## Cs2AuI [Fm-3m]
DFT (PBEsol) results
remark: without LO-TO splitting
top zone-centre optical mode: 70 cm^-1

## Zn2Mg2SeTe3 [R3m]
DFT (r2SCAN) results
remark: without LO-TO splitting
top zone-centre optical mode: 292 cm^-1

## Sc3Pd2Ni [P4/mmm], -3% uniaxial strain along [110], other dimensions held
DFT (PBEsol) results
remark: without LO-TO splitting
top zone-centre optical mode: 255 cm^-1

## MgPb2SnTe4 [C2/m], at 3 GPa
hybrid DFT (HSE06) results
remark: without LO-TO splitting
top zone-centre optical mode: 195 cm^-1

## Hf6NiGe2 [P-62m]
DFT (PBEsol) results
remark: without LO-TO splitting
top zone-centre optical mode: 224 cm^-1

## Ru2CO [I41/amd]
DFT (PBEsol) results
remark: without LO-TO splitting
top zone-centre optical mode: 491 cm^-1

## Sc2PBi [P6_3/mmc]
PET-OMAD-S (machine-learned potential) results
remark: without LO-TO splitting
top zone-centre optical mode: 333 cm^-1

## Zn2SCl2 [P-3m1]
SevenNet-0+D3(BJ) (machine-learned potential) results
remark: without LO-TO splitting
top zone-centre optical mode: 259 cm^-1

## boron trichloride [P6_3/m], at 4 GPa
PBEsol+D3(BJ) results
remark: without LO-TO splitting
top zone-centre optical mode: 939 cm^-1

## alpha-platinum dioxide [P-3m1]
rVV10 results
remark: without LO-TO splitting
top zone-centre optical mode: 536 cm^-1
experimental value: highest zone-centre phonon 560 cm⁻¹ (α, Eg, highest of Raman-active modes only, Raman scattering)

## ZrCo2P2 [P-3m1], +2% uniaxial strain along [11-20]
DFT (PBEsol) results
remark: without LO-TO splitting
top zone-centre optical mode: 412 cm^-1

## zinc-blende aluminum arsenide [F-43m], +1.5% biaxial strain in the (110) plane
DFT (PBEsol) results
remark: without LO-TO splitting
top zone-centre optical mode: 348 cm^-1
experimental value: unstrained AlAs (zinc blende, F-43m): highest zone-centre phonon 363 cm⁻¹ (Raman)